Computed values

* YHf2Re6 (I41/amd): DFT (r2SCAN) volume 17.6 Å³/atom
* Ba$_{2}$HgTe$_{2}$ (P4/nmm, no. 129): r²SCAN+rVV10 volume 39.4 Å³/atom
* Pt$_{3}$Ge (I4/mcm, no. 140): DFT (r2SCAN) volume 15.8 Å³/atom
* CsVB$_{2}$O$_{6}$ (Cmc2$_{1}$, no. 36): DFT (r2SCAN) volume 16.6 Å³/atom
* Ti$_{8}$O$_{15}$ (C2/m, no. 12): DFT (r2SCAN) volume 11.4 Å³/atom; vs experiment: Ti8O15 (P-1): volume 10.52 Å³/atom (diffraction)
* Nb$_{3}$Co$_{2}$Au$_{3}$ (P2/m, no. 10): DFT (r2SCAN) volume 16.1 Å³/atom
* LaI$_{2}$Cl (P2$_{1}$/m, no. 11): r²SCAN+rVV10 volume 34.1 Å³/atom
* Bi$_{2}$ThO$_{4}$Te (P4/mmm, no. 123): r²SCAN+rVV10 volume 18.1 Å³/atom
* Li$_{2}$CuAl$_{4}$Si$_{2}$ (I4/mmm, no. 139): DFT (r2SCAN) volume 17.0 Å³/atom
* AgFe2SnSe6 (P-1): DFT-PBEsol volume 18.3 Å³/atom
* Zr5Ge3O16 (I-4): DFT (r2SCAN) volume 10.8 Å³/atom
* LaBi$_{5}$O$_{9}$ (Cm, no. 8): r²SCAN+rVV10 volume 16.5 Å³/atom
* Sc$_{7}$Pd$_{40}$Sn$_{8}$Si (I4/mmm, no. 139), without spin polarization: DFT (r2SCAN) volume 17.0 Å³/atom
* Sr2CaO3 (Fddd): DFT (r2SCAN) volume 16.0 Å³/atom
* CsRe$_{8}$Te$_{8}$Se$_{8}$Cl$_{31}$ (P1, no. 1): HSE06+D3 volume 26.9 Å³/atom
* Ca6Y2O9 (P-31m): DFT (r2SCAN) volume 14.5 Å³/atom